First-principles data

When Sr2InVO6 [Fm-3m, No. 225] ([110], [001] shear strain component = +0.75%) is calculated with PW91, the calculated band gap is 1.7 eV.
We ran optB88-vdW on HfTiNbN3 [P3m1, No. 156] (-2.4% biaxial strain parallel to (0001)) and found that its calculated band gap is 0.0 eV.
When CaF2 [Fm-3m] (-1% biaxial strain in the (111) plane) is calculated with LDA, the calculated band gap is 7.4 eV. In experiments on unstrained CaF2 (Fm-3m), the band gap is 11.6 eV.
We ran HSE06@PBE on Mg4GeSnO8 [P3m1, No. 156] and found that its calculated band gap is 4.2 eV.
When SnGe3Se2Te2 [Pm] (-1.5% biaxial strain in the (001) plane, other dimensions held) is calculated with rev-vdW-DF2 (remark: doubtful: the gap is so narrow that the bands may be crossed or inverted), the calculated band gap is 0.1 eV.
When tetragonal Sr2MgMoO6 (under uniaxial strain of -1.2% in the [100] direction) is calculated with HSEsol, the calculated band gap is 3.6 eV. As measured, unstrained Sr2MgMoO6 (I4/m) has a band gap of 2.7 eV (powder, diffuse reflectance).
When β-quartz GeO2 is calculated with PBEsol, the calculated band gap is 3.0 eV. Measurements on GeO2 (amorphous) find an optical gap of 5.63 eV.
When ordered Hg0.25Zn0.75Te [P3m1, No. 156] is calculated with HSE06, the calculated band gap is 1.1 eV.
We ran GLLB-SC on ScAl2N3 [Cm, No. 8] (under uniaxial strain of +2.4% in the [100] direction) and found that its calculated band gap is 5.8 eV.
We ran TPSS on Ba2GeTe3 [P-3m1, No. 164] (fixed Pb2GeTe3 cell) and found that its calculated band gap is 0.4 eV.
When Sr2ZnMoO6 [Fm-3m] (+2.25% biaxial strain in the (110) plane) is calculated with PBE0@PBE, the calculated band gap is 4.7 eV. In the lab, unstrained Sr2ZnMoO6 (I4/m) shows a band gap of 2.7 eV (powder, diffuse reflectance).
We ran GLLB-SC on Sn3SiGe5C9 [P31m, No. 157] (+2% biaxial strain parallel to (0001)) and found that its calculated band gap is 2.3 eV.
We ran r²SCAN on SrGaSnH [P3m1] and found that its calculated band gap is 0.8 eV.
When a 2D sheet of BeSiCSe (fixed BeSiCTe cell) is calculated with HSE06, the calculated band gap is 1.6 eV.
We ran GW (G0W0@PBEsol) on NaCl-type CsF ((001) biaxial strain, ε∥ = +4.5%, ε⊥ = 0) and found that its calculated band gap is 8.0 eV. As measured, unstrained CsF (NaCl structure, Fm-3m) has a band gap of 9.8 eV.
We ran PBE on a 2D sheet of ordered W0.5Mo0.5Se2 (uniaxial strain of +1.5% in the sheet plane, transverse to the shortest primitive vector) and found that its calculated band gap is 1.5 eV.